DFT results

InGaAlSb3 (space group Imm2) (+2% biaxial strain in the (100) plane) was studied in PET-OMat-S (machine-learned potential) (remark: without LO-TO splitting), where its highest-frequency Γ mode without LO–TO splitting equals 298 cm-1.
D023 ZrAl3 (8 GPa) was studied in DFT-r2SCAN, where its lattice constant a equals 3.917 Å, its cell parameter along the c axis equals 16.83 Å, its density equals 4.429 g/cm3, its mean nearest-neighbour distance equals 2.771 Å, its minimum first-shell coordination distance d_min of Al equals 2.769 Å and its distance from aluminum to the furthest atom in its first coordination sphere equals 2.949 Å. Experiment gives ZrAl3 (I4/mmm) at ambient pressure a density of 4.098 g/cm³ (X-ray density). Experiment gives ZrAl3 (tetragonal, I4/mmm) at ambient pressure a = 4.01, c = 17.32 Å.
Pb3ZrTi2O9 (space group Pmm2) was studied in DFT-PBE, where its atomic volume equals 14.4 Å^3/atom.
A sheet of BiSb3Se6 (biaxially strained in plane by +1.5%) was studied in HSE06@PBE, where its IP equals 5.80 eV.
NbN (space group Fm-3m) was studied in DFT-PBE, where its heat of formation equals -1.00 eV per atom. In experiments on NbN (hexagonal), the formation enthalpy is -55.9 kcal/mol (298 K).
SnSi5 (space group P3m1) was studied in GFN1-xTB (tight binding), where its atomic volume equals 23.4 Å^3/atom.
ordered InP0.5As0.5 (space group P3m1) was studied in GFN1-xTB (tight binding), where its lowest optical phonon frequency at Γ (imaginary shown as negative) equals 30.99 cm-1.
Within EAM (force field), AlCu (space group R-3m) ((10-10)-plane biaxial strain: +1.6%) is found to have an atomic volume of 13.2 Å^3/atom. Experimentally, unstrained AlCu (C2/m) has a volume of 14.03 Å³/atom (diffraction).
Cs2ScInBr6 (space group Fm-3m) was studied in PET-MAD-S 1.6 (machine-learned potential), where its atomic volume equals 37.9 Å^3/atom.
Within DFT-PBEsol, RbCeOSe (space group Pmm2) is found to have a density of 4.366 g/cm3, a mean nearest-neighbour distance of 2.545 Å, a lattice constant a of 3.953 Å, a b of 5.419 Å, a cell parameter along the c axis of 5.691 Å and an average distance from the Ce site to its 2 nearest neighbors of 2.185 Å.
La2CoSnO6 (space group Fm-3m) was studied in DFT (LDA), where its average DOS within approximately ±0.2 eV of the Fermi level equals 0.196 states/eV per atom, its spin polarization ratio near the Fermi energy equals -1.79 % and its maximum local spin moment equals 0.105 μB.
Co2NiSi6 (space group P-3m1) was studied in DFT-r2SCAN, where its average DOS within approximately ±0.2 eV of the Fermi level equals 0.209 states/eV per atom.
Within r2SCAN+rVV10, C14 HfAl2 (space group P63/mmc) (+0.8% biaxial strain in the (0001) plane) is found to have an average DOS within approximately ±0.4 eV of the Fermi level of 0.323 states/eV per atom.
Within PBE+U, GdGaSn2 (space group I-42d) is found to have a maximum local spin moment of 6.930 μB.
Within revTPSS, InGa2Al2P5 (space group Imm2) ((010)-plane biaxial strain: -2.4%) is found to have a harmonic average of the effective mass of holes over crystal directions of 0.285 mₑ.
Within DFT-PBEsol, SrAl2ZrO6 (space group I-42m) (2.5 GPa) is found to have a harmonic average of the effective mass of holes over crystal directions of 0.969 mₑ.
TaMo7 (space group C2/m) (16 GPa) was studied in DFT-r2SCAN, where its average DOS within approximately ±0.2 eV of the Fermi level equals 0.498 states/eV per atom.
Ta4Ru2N3 (space group C2/m) was studied in DFT-r2SCAN, where its average DOS within approximately ±0.2 eV of the Fermi level equals 0.560 states/eV per atom.
Within DFT-PBEsol, WMo2 (space group P-3m1) (-1.2% [0001] uniaxial strain) is found to have an atomic volume of 15.4 Å^3/atom.
Within TPSS, Si2CGe (space group Pmn21) is found to have a calculated band gap of 0.00 eV.
In2Ag3Ge2 (space group C2/m) was studied in DFT-PBEsol, where its average DOS within approximately ±0.2 eV of the Fermi level equals 0.396 states/eV per atom.
Within PBE+D3(BJ), WTiSSe3 (space group P3m1) (-1.5% biaxial strain in the (0001) plane) is found to have an atomic volume of 19.3 Å^3/atom.
InGaAl2O6 (space group R3) (ε = +2.4% along [0001], all other strain components zero) was studied in DFT-PBEsol, where its mean nearest-neighbour distance equals 1.922 Å, its minimum first-shell coordination distance d_min of In equals 2.085 Å and its distance from indium to the furthest atom in its first coordination sphere equals 2.290 Å.
ordered Ta0.5Nb0.5C (space group Pmm2) was studied in LAK (remark: doubtful: it includes the strain energy of another functional's geometry), where its heat of formation equals -0.20 eV per atom.
Within GFN1-xTB (tight binding), B4N3P (space group R-3m) (shear strain of +1.5% between the [1-100] and [11-20] directions) is found to have a calculated minimum direct band gap of 2.376 eV.
Au3Sb (space group Pmm2) was studied in DFT-r2SCAN (remark: doubtful: it relaxed to a cell whose proportions differ from the given one's by over 8%; without LO-TO splitting), where its highest-frequency Γ mode without LO–TO splitting equals 138 cm-1.
Within DFT-PBE, CrFe3O6 (space group R3) is found to have a net magnetic moment μ of 0.20 μB/atom.
wurtzite InP was studied in DFT-r2SCAN, where its speed of sound (longitudinal, polycrystalline) equals 4.923 km/s, its transverse acoustic velocity v_T in polycrystalline form equals 2.700 km/s and its elastic-constant Debye temperature T_D equals 303.6 K. Experimentally, InP (F-43m) has a longitudinal speed of sound of 5.16 km/s and a transverse speed of sound of 3.1 km/s. Experimentally, InP (zincblende, F-43m) has a Debye temperature of 321 K (0 K).
Within DFT (LDA), LiCuH2 (space group R-3m) (starting from the C2/m structure) is found to have an electron effective mass m* of 0.15 mₑ.
ordered W0.5Mo0.5 (space group Cmmm) ((010)-plane biaxial strain: -1%) was studied in DFT-r2SCAN, where its atomic volume equals 15.7 Å^3/atom.
Co3Pd (space group C2/m) ((001)-plane biaxial strain: +0.75%) was studied in optB88-vdW, where its calculated band gap equals 0.00 eV.
TaNbCN (space group Pm) was studied in DFT-r2SCAN, where its lattice constant a equals 5.705 Å, its b equals 3.261 Å, its cell parameter along the c axis equals 5.853 Å, its density equals 9.147 g/cm3, its mean nearest-neighbour distance equals 2.034 Å and its ∠(a, c) of the conventional cell equals 90.74 degrees.